First-principles data

At the optB88-vdW level, t-HfO2 (+3% uniaxial strain along [100]) shows a volume of 11 Å³ per atom. In experiments on unstrained HfO2 (P21/c), the volume is 11.53 Å³/atom (diffraction).
At the rev-vdW-DF2 level, PtS2 (No. 164) shows a lowest optical phonon at the zone centre (negative if imaginary) of 293.0 cm⁻¹.
According to r²SCAN, pyrargyrite (Ag3SbS3) has an electron effective mass of 0.42 electron masses.
According to PBE, ζ′-Au5Sn has a volume of 19 Å³ per atom. In the lab, it shows a volume of 17.88 Å³/atom (diffraction).
At the PW91 level, InPb (Pm-3m) (remark: without LO-TO splitting) shows a highest zone-center phonon of 72 cm⁻¹.
According to PBE, SbP4TaO10 (No. 7) (-1% biaxial strain in the (010) plane) has a volume of 15 Å³ per atom.
At the TPSS level, tetragonal PbTiO3 shows a computed band gap of 1.6 eV.
At the PBE level, ordered Mg0.5Hg0.5B2C2 (No. 10) shows a volume of 13 Å³ per atom.